DFT results

crystal	symmetry	functional	result	experiment
Mg1 Se1 Te1 Zn1	R3m	HSE06	calculated min. direct gap 2.54 eV; calculated band gap with SOC 2.25 eV; calculated minimum direct band gap with spin-orbit coupling 2.25 eV	-
Na2CaV4O12	P4/nbm	HSE06	calculated min. direct gap 4.44 eV; calculated band gap with SOC 4.43 eV	optical gap = 2.92 eV (at an unstated temperature, on a polycrystal)
potassium strontium uranium oxide (K2SrU2O7)	I4/mmm	HSE06	calculated min. direct gap 3.80 eV	-
struvite-type RbMgPO4·6H2O	-	HSE06	calculated min. direct gap 6.72 eV; calculated band gap with SOC 6.68 eV	-
sodium thallium indium bromide (NaTl3In2Br6)	C2/m	HSE06	calculated min. direct gap 2.45 eV; calculated band gap with SOC 2.29 eV; calculated minimum direct band gap with spin-orbit coupling 2.32 eV	-
cesium manganese neptunium sulfide (CsMnNpS3)	P2_1/m	HSE06	calculated min. direct gap 1.81 eV	-
F2 O1 Te1	P2_1	HSE06	calculated min. direct gap 5.78 eV; calculated band gap with SOC 5.61 eV; calculated minimum direct band gap with spin-orbit coupling 5.63 eV	-
Ag1 Li1 O4 S1	I-4	HSE06	calculated min. direct gap 5.28 eV; calculated band gap with SOC 4.63 eV	-